Computed values

We ran PBEsol on YScGaN3 [Cm] (-3% biaxial strain in the (001) plane, other dimensions held) and found that its directionally averaged hole effective mass (harmonic mean) is 0.320 m_e, its E$_{strain}$ is 31.66 meV atom⁻¹ and its avg. in-plane stress (+ = tension) is -15.04 GPa. When GeSi$_2$ [No. 8] (pressure: 4 GPa) is calculated with SevenNet-0 (machine-learned potential), the atomic volume is 20.6 Å^3/atom. We ran PBE on AlCdNi$_6$C$_2$ [No. 123] and found that its enthalpy of formation is -0.14 eV/atom. When Ag [Fm-3m] is calculated with PBEsol, the Voigt-Reuss-Hill Poisson ratio ν$_{VRH}$ is 0.364, the longitudinal wave velocity of the polycrystalline aggregate is 3.935 km s⁻¹, the isotropic aggregate V$_S$ is 1.819 km s⁻¹ and the elastic-constant Debye temperature T$_D$ is 239.0 K. Experimentally, Ag (Fm-3m) has a Poisson's ratio of 0.38 (298 K), a longitudinal speed of sound of 3.7 km/s, a transverse speed of sound of 1.59 km/s (polycrystal, 293 K) and a Debye temperature of 220 K (approximate, rounded value). We ran rigid-ion Morse (force field) on wurtzite ZnO [P63mc] (+1.5% biaxial strain in the (0001) plane, other dimensions held) and found that its E$_{strain}$ is 5.510 meV atom⁻¹ and its avg. in-plane stress (+ = tension) is 4.880 GPa. When Ti$_2$SnCaO$_6$ [No. 123] is calculated with MACE-MPA-0 (machine-learned potential), the elastic constant C$_{44}$ is 84.56 GPa. We ran PBEsol on SiGe [No. 194] and found that its average Fermi velocity is 11.67 10⁵ m/s and its total energy with respect to the P3m1 structure is 258.4 meV atom⁻¹. When In2Ga2P3As [R3m] (+3% uniaxial strain along [0001], other dimensions held) is calculated with r2SCAN, the E$_{strain}$ is 9.424 meV atom⁻¹ and the σ$_{uniaxial}$ (tensile > 0) is 4.270 GPa. When W$_3$GeSi$_5$ [No. 42] is calculated with PBEsol, the a-axis length is 4.555 Å, the b is 13.66 Å, the length of lattice vector c is 7.875 Å, the density ρ is 10.36 g/cm^3, the mean NN distance is 2.593 Å and the smallest first-neighbour distance of germanium is 2.613 Å. When NiSi$_3$P$_4$ [No. 121] is calculated with SCAN, the computed band gap E$_g$ is 0.46 eV. We ran LDA on W2MoCrN4 [P-3m1] (remark: doubtful: the average over energy may be far from the value at the Fermi level itself, and can even change the other way) and found that its density of electronic states g(E) within roughly 0.2 eV on either side of the Fermi level is 0.480 states/eV per atom. When TaNbO4 [Cmmm] is calculated with PBEsol+U, the density of electronic states g(E) within roughly 0.2 eV on either side of the Fermi level is 0.461 states/eV per atom. We ran GFN1-xTB (tight binding) on Si$_2$CGe [No. 156] (+1% (0001) biaxial strain) and found that its density of electronic states g(E) within roughly 0.4 eV on either side of the Fermi level is 0.089 states/eV per atom. When NbLa$_3$O$_7$ [No. 63] (+2.4% uniaxial deformation along [100], cell otherwise fixed) is calculated with HSE06@PBE, the computed band gap E$_g$ is 4.85 eV. Experiment gives unstrained NbLa3O7 (phase not stated) a band gap of 3.9 eV (powder). When rock-salt InN [Fm-3m] is calculated with r2SCAN, the atomic volume is 12.7 Å^3/atom. In the lab, InN (P63mc) shows a volume of 15.39 Å³/atom (diffraction). We ran B3LYP on half-Heusler TiPtGe [F-43m] and found that its computed E$_g$^dir is 2.961 eV. We ran PBEsol on AlFeMnAs [No. 4] ([100] axis strained uniaxially by -1%) and found that its computed band gap E$_g$ is 0.00 eV. When RbCsO [No. 216] (-0.5% (001) biaxial strain) is calculated with PBEsol, the density ρ is 4.793 g/cm^3, the mean NN distance is 2.976 Å, the smallest first-neighbour distance of oxygen is 2.976 Å, the distance from oxygen to the furthest atom in its first coordination sphere is 2.976 Å and the perpendicular strain ε$_⊥$ along the (001) normal is 0.116 %. We ran PBE on nickelous oxide [No. 131] (+2% uniaxial deformation along [100], cell otherwise fixed) (remark: without LO-TO splitting) and found that its maximum zone-center phonon frequency (no LO-TO splitting) is 632 cm⁻¹. Measurements on unstrained NiO (R-3m) find a highest zone-centre phonon of 398.6 cm⁻¹ (295 K, infrared reflectivity). We ran r2SCAN on maricite NaMnPO4 [Pnma] (-0.5% biaxial strain in the (100) plane) (remark: not the ground state) and found that its conduction-band effective mass is 0.46 m_e. We ran LDA on GaFe$_2$P [No. 4] (+4.5% (001) biaxial strain) and found that its density of electronic states g(E) within roughly 0.2 eV on either side of the Fermi level is 0.697 states/eV per atom, its DOS spin polarization near E$_F$ is -67.47 % and its maximum spin magnetic moment on a single atom is 1.177 μ_B. We ran revTPSS on AgAu2 [Cmcm] (on the lattice of PdAu2) and found that its density of electronic states g(E) within roughly 0.2 eV on either side of the Fermi level is 0.288 states/eV per atom. We ran LDA on zinc tin trioxide [No. 12] ([001] axis strained uniaxially by -1.5%) and found that its distance from zinc to the furthest atom in its first coordination sphere is 1.979 Å and its mean ε$_{trans}$ is 0.451 %. When indium(II) sulfide [No. 62] is calculated with PET-OMat-S (machine-learned potential), the enthalpy of formation is -0.41 eV/atom. As measured, InS (Pnnm) has a formation enthalpy of -33 kcal/mol, or -0.716 eV/atom (298 K).